tetragonal InBiV2O8 (I-4, no. 82), 1:1 superlattice by PBEsol => effective mass of electrons 1.27 mₑ
hexagonal MgAu2Al (P6_3/mmc, no. 194) by r²SCAN => N(E) within ~0.4 eV of EF 0.205 states/eV per atom
orthorhombic B2SbP (Pmc2_1, no. 26) by HSE06 => hole effective mass mh* harmonically averaged over directions 0.316 mₑ
HfFeIr2Co2AlGa (P-4m2), 1 + 1 superlattice by PBEsol => enthalpy of formation -0.49 eV per atom
orthorhombic Cu4SnGeS2Te4 (Pmm2, no. 25), 1:1 superlattice by LDA => calculated energy band gap 0.00 eV
tetragonal UPS (P4/nmm, no. 129) by PBEsol => mass per unit volume 9.335 g cm⁻³, nearest-neighbor distance averaged over all atoms 2.673 angstrom, unit cell dimension a 3.713 angstrom, lattice constant c 7.767 angstrom, average distance between P and its 8 nearest neighbours 2.746 angstrom [measured: a = 3.813, c = 7.981 Å (diffraction)]
tetragonal PtMn2Ni2 (P4/m, no. 83), 1:1 superlattice by PBEsol => N(E) within ~0.4 eV of EF 0.883 states/eV per atom, spin polarisation in the vicinity of the Fermi level 30.05 %, highest spin moment of any atom 3.365 μB
orthorhombic La2Ni2Au (Cmmm, no. 65) by PET-OMat-S (machine-learned potential) => bulk modulus B0 71 GPa
tetragonal Rb2Cd2SbBi (P4mm, no. 99) by r²SCAN => average volume per atom 35.4 Å³/atom
A15 V3Ir (Pm-3n) by LDA => calculated energy band gap 0.00 eV [measured: band gap 0 eV (A15, a metal, no gap)]
MgNbFeCo (P4/nmm), 1 + 1 superlattice by mBEEF => calculated energy band gap 0.00 eV
cubic Y3ZnN (Pm-3m, no. 221) by PBEsol => N(E) within ~0.4 eV of EF 0.808 states/eV per atom, polycrystalline shear modulus in the Voigt-Reuss-Hill approximation 62.42 GPa, Hill Young's modulus EH 151.7 GPa, elastic stiffness c11 184.3 GPa, elastic stiffness c12 41.02 GPa, elastic stiffness c44 56.93 GPa